First-principles data

AFQMC on cohesion (against r²SCAN+rVV10) gives zircon-type BNbO4 an AFQMC correction to E_coh of -0.12 eV per atom.
Measurements on Fe3Ga4 (C2/m) find an ordered moment of 1.38 μB (base-centered monoclinic, powder, for Fe, Moessbauer spectroscopy) and a net moment of 0.643 μB/atom (at a low temperature, from the saturation magnetisation, on a single crystal). r2SCAN gives Fe3Ga4 (C2/m, no. 12) a largest local moment of 2.54 μB, a saturation magnetic polarisation Js of 0.00 T, a magnitude of the spin polarisation of the Fermi-level density of states of 0.00 % and an energy advantage of parallel spin alignment over the best alternative arrangement of -9 meV per magnetic atom.